PBEsol gives Ba3La3AsP2Se3 (Cm) a bulk modulus of 54 GPa.

PBEsol predicts that ZnCu (Fd-3m) has a bulk modulus of 135 GPa. Experiment gives ZnCu (Pm-3m) a bulk modulus of 116.2 GPa (from measured elastic constants).

PET-OMAD-S (machine-learned potential) gives LaSc5Al4 (P4/mmm) a bulk modulus of 61 GPa.

HSE06 gives Cu3Au-type Pt3Pb a bulk modulus of 197 GPa.

rVV10 predicts that HfSbTe4 (C2/m) has a bulk modulus of 32 GPa.

PBEsol predicts that Rh4CoGa5 (P4/mmm) has a bulk modulus of 208 GPa.

MACE-MPA-0 (machine-learned potential) gives NiPdGe (P-62m) a bulk modulus of 147 GPa.

HSE06 predicts that Ca2Cu4Ga3Si (P-4m2) has a bulk modulus of 63 GPa.

PET-MAD-S 1.6 (machine-learned potential) predicts that Fr2KAlCl6 (Fm-3m) has a bulk modulus of 23 GPa.

PBEsol predicts that TiVMoPt (F-43m) has a bulk modulus of 231 GPa.

MACE-MPA-0 (machine-learned potential) predicts that CsRbNa2Cu2P2 (Pm) has a bulk modulus of 20 GPa.

PBEsol predicts that AgCd2AlTe4 (I-42m) has a bulk modulus of 45 GPa.